Simulation summary

formula  space group  system  measured  method  remark  result
barium zinc oxide Ba3ZnO4  R-3c  -  -  MACE-MPA-0 (machine-learned potential)  -  bulk modulus 68 GPa
Zr-Ti-Zn compound ZrTiZn  I4mm  on the lattice of ZrTiAg  -  r2SCAN meta-GGA  -  mean distance to the nearest neighbour 2.875 Å; mean distance from the Zn site to its 12 nearest neighbours 2.981 Å
AlSiCN  P3m1  -2.4% biaxial strain in the (0001) plane  -  DFT (PBEsol)  -  energy relative to the unstrained cell 21.06 meV/atom; mean in-plane stress, positive in tension -13.94 GPa
Zn-Pt-Ga compound ZnPt2Ga  I4/mmm  -  -  PET-OMat-S (machine-learned potential)  without LO-TO splitting  top optical phonon 178 cm-1
lanthanum silver mercury silicide LaAg2HgSi  I4mm  -  -  DFT (PBEsol)  -  energy of formation -0.37 eV/atom
Hf-Mo compound Hf5Mo  Cmmm  -  -  SevenNet-0 (machine-learned potential)  -  energy of formation 0.00 eV/atom
Au2AgZn  Pm  -  -  DFT (PBEsol)  -  longitudinal speed of sound in a polycrystal 3.369 km/s; transverse speed of sound in a polycrystal 1.111 km/s; elastic Debye temperature 148.9 K
titanium rhodium arsenide TiRhAs  F-43m  -1% uniaxial strain along [111]  -  B1WC  -  theoretical band gap 1.71 eV
ordered CaZn1.5Cd0.5SeTe2  C2  -  -  DFT (PBEsol)  without LO-TO splitting  top optical phonon 233 cm-1
ScAgPtZn  F-43m  -  -  DFT (PBEsol)  -  lowest optical phonon at the zone centre (negative if imaginary) 88.70 cm⁻¹
Z phase (TaCrN)  -  -0.5% biaxial strain in the (100) plane  -  r2SCAN+SOC  -  density of states within about 0.2 eV of the Fermi level 0.339 states/eV per atom; energy relative to the unstrained cell 0.981 meV/atom; mean in-plane stress, positive in tension -2.931 GPa
BaZn2SiGe  Imm2  -  -  PET-MAD-S 1.6 (machine-learned potential)  -  volume 21.1 Å³/atom
Hf-Zr-Zn-In compound HfZrZnIn  P4mm  -  -  HSE06 hybrid DFT  -  bulk modulus 105 GPa
rubidium sodium zinc oxide RbNaZnO2  C2/m  -  -  AK13  doubtful  hole mass (harmonic mean over directions) 1.779 m_e
ordered Ga0.25Al0.75N  R-3m  -3% biaxial strain in the (0001) plane  -  r2SCAN meta-GGA  -  energy relative to the unstrained cell 38.20 meV/atom; mean in-plane stress, positive in tension -25.01 GPa
Sc2Co3Ga  R-3m  -  -  TASK  -  density of states within about 0.2 eV of the Fermi level 1.123 states/eV per atom
B20 MnSi  P213  -  volume = 11.82 Å³/atom (diffraction)  PET-OMat-S (machine-learned potential)  -  volume 11.6 Å³/atom
In2GeO  R-3m  -  -  DFT (PBEsol)  -  elastic constant C11 69.07 GPa; elastic constant C12 90.35 GPa; elastic constant C13 56.94 GPa; elastic constant C33 91.06 GPa; elastic constant C44 -2.88 GPa
calcium scandium oxide Ca3Sc2O6  I4/mmm  at 6 GPa  -  DFT (PBEsol)  -  lowest optical phonon at the zone centre (negative if imaginary) -106.4 cm⁻¹; mean electronic relative permittivity 4.182; long-wavelength refractive index (mean over directions) 2.045; birefringence (extraordinary less ordinary index) -0.003
ordered Mg0.25Cd0.75Se0.25Te0.75  Amm2  -  -  DFT-LDA  -  bulk modulus 46 GPa
Mo-Al compound MoAl  Cmcm  -  -  r2SCAN+SOC  -  density of states within about 0.2 eV of the Fermi level 0.673 states/eV per atom; mean Fermi velocity 3.744 10⁵ m/s
lanthanum silver sulfide La5AgS8  F-43m  -  -  HISS  -  volume 30.4 Å³/atom
tungsten zirconium carbide WZrC2  R-3m  -  -  HSE06 hybrid DFT  -  density of states within about 0.2 eV of the Fermi level 0.224 states/eV per atom; mean Fermi velocity 7.247 10⁵ m/s
ordered FrRb1.5K0.5H3  Cm  -  -  PET-MAD-S 1.6 (machine-learned potential)  -  transverse speed of sound in a polycrystal 1.613 km/s; elastic Debye temperature 173.3 K